First-principles data

Sn2SSe (space group R-3m), at 0.5 GPa | PET-OMat-S (machine-learned potential) | volume: 26.1 Å³/atom
Ni9Mo2Ti (space group R3m, rhombohedral), [0001] axis strained uniaxially by -1% | PET-OMat-S (machine-learned potential) | ΔE vs. the undeformed cell: 0.998 meV/atom | uniaxial stress (+ tensile, − compressive): -2.690 GPa
Ga4B3P7 (space group Cm, monoclinic), [001] axis strained uniaxially by +3% | PBE | volume: 16.8 Å³/atom
ReZrSe4, two-dimensional structure | vdW-DF2 | WF: 5.83 eV
rock-salt TiN (space group Fm-3m) | revTPSS | volume: 9.5 Å³/atom; vs measured: volume 9.51 Å³/atom (diffraction)
ZnMg5SSe5 (space group Pm, monoclinic) | PBE | volume: 25.7 Å³/atom
NaCl-type RbI | LAK | volume: 49.9 Å³/atom; vs measured: volume 49.21 Å³/atom (diffraction)
HfZr2TiO8 (space group Pm), +2.4% biaxial strain in the (001) plane, other dimensions held | PBEsol | calculated smallest direct gap: 3.016 eV
rutile GeO2 (space group P42/mnm), started as rutile | PBE+D3 (remark: doubtful: it includes the strain energy of another functional's geometry) | formation energy: -1.70 eV per atom; vs measured: formation enthalpy -580 kJ/mol (α, tetragonal)
Mn2ReSi (space group Fm-3m, cubic) | LDA | minimum optical phonon frequency ω_min at the Γ point (imaginary modes negative): 183.2 cm^-1
Al2AsBi (space group P3m1) | PET-OMat-S (machine-learned potential) | minimum optical phonon frequency ω_min at the Γ point (imaginary modes negative): 45.54 cm^-1
FeCu3Si4 (space group R3, rhombohedral), at 5 GPa | PBE | volume: 12.1 Å³/atom
Ge2SnC3 (space group P3m1, trigonal) | r²SCAN (remark: doubtful: the gap is so narrow that the bands may be inverted) | hole effective mass (harmonic mean over directions): 0.243 m_0
K5PS4Cl2 (space group Amm2, orthorhombic) | r²SCAN | volume: 30.7 Å³/atom
SrHfO3 (space group Imma) | WC (remark: doubtful) | hole effective mass (harmonic mean over directions): 2.232 m_0
ordered AlAs0.5Sb0.5 (space group Pmn21, orthorhombic), uniaxial [010] strain of -4.5%, laterally clamped | MACE-MPA-0 (machine-learned potential) | ΔE vs. the undeformed cell: 19.70 meV/atom | uniaxial stress (+ tensile, − compressive): -5.529 GPa
2H-WSe2 | r²SCAN | hole effective mass (harmonic mean over directions): 0.836 m_0; vs measured: WSe2 (monolayer, P63/mmc): hole mass 0.45 m_e (monolayer, temperature dependence of Shubnikov-de Haas oscillation amplitude)
ZrO2 (space group P42/nmc) | HSE06 | calculated smallest direct gap: 5.839 eV; vs measured: ZrO2 (tetragonal, P42/nmc): smallest direct gap 5.87 eV (film, nanostructure, 5 nm layers in Al2O3 nanolaminate, Al2O3 absorption subtracted, optical transmission and reflection)
TaSbO5 (space group Pmmm, orthorhombic) | PBEsol (remark: without LO-TO splitting) | ω_max(Γ): 982 cm^-1
NbZrPbBaO6 (space group Pmmm, orthorhombic) | MACE-MPA-0 (machine-learned potential) (remark: without LO-TO splitting) | ω_max(Γ): 604 cm^-1
GaInO3 (space group Cm, monoclinic), [010] axis strained uniaxially by -2% | PET-MAD-S 1.6 (machine-learned potential) | volume: 11.8 Å³/atom; vs measured: unstrained GaInO3 (P63/mmc): volume 11.42 Å³/atom (diffraction)
1T-PtSe2 (space group P-3m1) | r²SCAN+rVV10 (remark: doubtful: it relaxed to a cell whose proportions differ from the given one's by over 8%; without LO-TO splitting) | ω_max(Γ): 227 cm^-1
WSnO5 (space group Pmn21, orthorhombic), [100] axis strained uniaxially by +3% | PBE | length of lattice vector a: 3.931 Å | lattice constant b: 3.888 Å | lattice parameter c: 13.42 Å | mass per unit volume: 6.196 g/cm3 | average nearest-neighbour interatomic distance: 1.902 Å | shortest center-to-vertex distance in the Sn coordination polyhedron: 1.950 Å
GaIn2N3 (space group I-4m2, tetragonal) | PET-OMat-S+D3(BJ) (machine-learned potential) | C44: 88.54 GPa | Poisson's ratio from the Hill-averaged bulk and shear moduli: 0.300 | theoretical Vickers hardness (Hv, empirical model): 9.727 GPa | longitudinal wave velocity of the polycrystalline aggregate: 5.830 km/s | speed of sound (shear waves, polycrystal): 3.116 km/s | ΘD (elastic): 427.5 K
CdGa2Se4 (space group Fmm2) | GLLB-SC | calculated electronic band gap: 1.87 eV; vs measured: CdGa2Se4 (I-4): band gap 2.43 eV
InSb (space group P4/nmm) | PBE+D3(BJ) (remark: doubtful) | DOS at EF: 0.314 states/eV per atom | mean Fermi velocity ⟨vF⟩: 6.258 10⁵ m/s
Ga2MnSe4 (space group I-42m, tetragonal), -0.8% equibiaxial strain in (001) | SevenNet-0 (machine-learned potential) | ΔE vs. the undeformed cell: 0.613 meV/atom | ⟨σ∥⟩ (tension positive): -0.476 GPa
MoTiTe4 (space group P4/mmm), -0.75% biaxial strain in the (001) plane | SevenNet-0 (machine-learned potential) | volume: 25.5 Å³/atom
GeNbAsO6 (space group P312) | SCAN | formation energy: -1.75 eV per atom
HfTi3Si2Ge2 (space group Pm), at 1.5 GPa | PBEsol | maximum first-shell bond length around silicon: 2.907 Å | (V − V0)/V0: -0.994 %
ZrMoS4 (space group P-6m2), +0.8% uniaxial strain along [0001] | LDA (remark: doubtful) | density of states within about 0.2 eV of the Fermi energy: 0.181 states/eV per atom
TiPbSb2 (space group R3m, rhombohedral), [0001] axis strained uniaxially by -1.2% | PBE | ΔE vs. the undeformed cell: 0.273 meV/atom | uniaxial stress (+ tensile, − compressive): -0.167 GPa